Computed values

hexagonal AlYS₃ [P6₃/mmc], external pressure of 2.5 GPa
functional: PET-OMat-S (machine-learned potential)
enthalpy with the Pm3̄m phase taken as zero: -361.8 meV atom⁻¹

tetragonal iridium dioxide [P4₂/mnm], (110) biaxial strain, ε = +1.5%
functional: DFT-PBE
atomic volume: 11.1 Å3/atom
observed: unstrained IrO2 (P42/mnm): volume = 10.68 Å³/atom (diffraction)